sodium sulfite [P-3, trigonal] | BEEF-vdW | lattice constant a 5.545 Å | lattice constant c 6.224 Å; vs measured: a = 5.441, c = 6.133 Å
alpha-zirconium | rev-vdW-DF2 | lattice constant a 3.206 Å | lattice constant c 5.140 Å; vs measured: a = 3.231, c = 5.148 Å (α (hexagonal), 293 K)
Ba3V4O13 [C2/c, monoclinic] | BLYP (remark: it relaxed far from the starting structure) | lattice constant a 15.976 Å | lattice constant b 9.276 Å | lattice constant c 10.518 Å | cell angle β 109.20 degrees; vs measured: a = 16.107, b = 8.949, c = 10.171 Å (powder XRD, on the paper's own axes)
Sr-åkermanite (strontium magnesium disilicate) [P-421m, tetragonal] | DFT-r2SCAN | lattice constant a 8.013 Å | lattice constant c 5.163 Å; vs measured: a = 8.011, c = 5.164 Å (293 K, diffraction)
CsSbSe2 [P21/c, monoclinic] | HSE06+D3 | lattice constant a 7.374 Å | lattice constant b 10.110 Å | lattice constant c 7.354 Å | cell angle β 102.77 degrees
pyrite-type zinc disulfide | r2SCAN+D4 | lattice constant a 5.922 Å; vs measured: a = 5.954 Å (pyrite, synthesized under high pressure)
δ-erbium(III) sulfide | r2SCAN+D4 | lattice constant a 10.051 Å | lattice constant b 3.962 Å | lattice constant c 17.427 Å | cell angle β 98.64 degrees
KSb [P21/c, monoclinic] | DFT-HSE06 | lattice constant a 7.274 Å | lattice constant b 6.986 Å | lattice constant c 13.519 Å | cell angle β 115.25 degrees; vs measured: a = 7.156, b = 6.917, c = 13.355 Å (diffraction, on the paper's own axes)
Na2ZnSn2S6 [Fdd2] | DFT-HSE06 | lattice constant a 13.025 Å | lattice constant b 23.853 Å | lattice constant c 7.407 Å; vs measured: a = 12.951, b = 23.58, c = 7.285 Å (293 K, diffraction, on the paper's own axes)
lanthanum calcium oxyborate [Cm, monoclinic] | DFT-HSE06 | lattice constant a 8.155 Å | lattice constant b 16.077 Å | lattice constant c 3.634 Å | cell angle β 101.47 degrees; vs measured: a = 8.168, b = 16.081, c = 3.63 Å (X-ray diffraction, on the paper's own axes)
RbY(TeO3)2 [Pnma] | PBE0 | lattice constant a 13.937 Å | lattice constant b 6.026 Å | lattice constant c 8.996 Å; vs measured: a = 13.728, b = 6.041, c = 8.632 Å (298 K, diffraction, on the paper's own axes)
Ba2V2Te2O11 [P21/m] | r2SCAN+D3 | lattice constant a 7.461 Å | lattice constant b 7.651 Å | lattice constant c 9.567 Å | cell angle β 93.79 degrees
AuBe5-type ZrNi5 [F-43m, cubic] | PBE0 | lattice constant a 6.686 Å; vs measured: a = 6.72 Å
pyrite iron disulfide [Pa-3, cubic] | HSEsol | lattice constant a 5.353 Å; vs measured: a = 5.42 Å (C2 (pyrite type), diffraction)
Pd2Ga [Pnma, orthorhombic] | HSE06+D3 | lattice constant a 5.431 Å | lattice constant b 4.010 Å | lattice constant c 7.670 Å; vs measured: a = 5.483, b = 4.056, c = 7.786 Å (295 K, diffraction, on the paper's own axes)
half-Heusler zirconium nickel tin [F-43m, cubic] | r2SCAN0 | lattice constant a 6.079 Å; vs measured: a = 6.11 Å (half-Heusler, MgAgAs type)